First-principles data

Hf2TiMoSi4 [Pm, no. 6] was studied in r²SCAN+rVV10 (remark: doubtful: it includes the strain energy of another functional's geometry), where its heat of formation equals -0.7 eV per atom. HfGeSi2O8 [Pmmm, no. 47] (+2.4% strain applied along the [100] axis) was studied in HSE06@PBE, where its calculated smallest valence-to-conduction band gap at the same k-point equals 3.441 eV. Al3PAs2 [P3m1, no. 156] was studied in DFT-LDA, where its compression modulus equals 79 GPa. Within Stillinger-Weber (force field), ordered ZnSe0.5Te0.5 [R3m, no. 160] is found to have a V/N of 26 Å3/atom. Within rev-vdW-DF2, beta-SnS [Cmcm, no. 63] (+1.6% strain applied along the [001] axis) is found to have an E(ε) − E(0) of 1.172 meV atom⁻¹ and a uniaxial stress (tension positive) of 1.013 GPa. Within rev-vdW-DF2, HfTa2NbN4 [P3m1, no. 156] is found to have a mean density of states in a window of roughly ±0.2 eV centred on E_F of 0.418 states/eV per atom. TaNb2PO10 [P-4, no. 81] was studied in GGA-PBEsol (remark: doubtful), where its hole effective mass (harmonic mean over directions) equals 2.093 m_e. Within HSE06 hybrid DFT, hexagonal diamond Si [P6_3/mmc, no. 194] is found to have a calculated E_gap of 1.0 eV. Measurements on it find a band gap of 1.2 eV (4-layer polytype, optical transmission). NaCl-type CsBr was studied in WC, where its V/N equals 46 Å3/atom. Within DFT-LDA, Zr2SeTe3 [P3m1] (+2.4% uniaxial strain along [1-100], other dimensions held) is found to have a mean density of states in a window of roughly ±0.4 eV centred on E_F of 0.429 states/eV per atom. ordered SrZr0.5Ti0.5O3 [Amm2, no. 38] (constrained to the Ba2ZrTiO6 lattice) was studied in GGA-PBEsol, where its calculated E_gap equals 2.9 eV. Within GGA-PBEsol, RuTiSi4 [R-3m, no. 166] is found to have a mean density of states in a window of roughly ±0.2 eV centred on E_F of 0.379 states/eV per atom.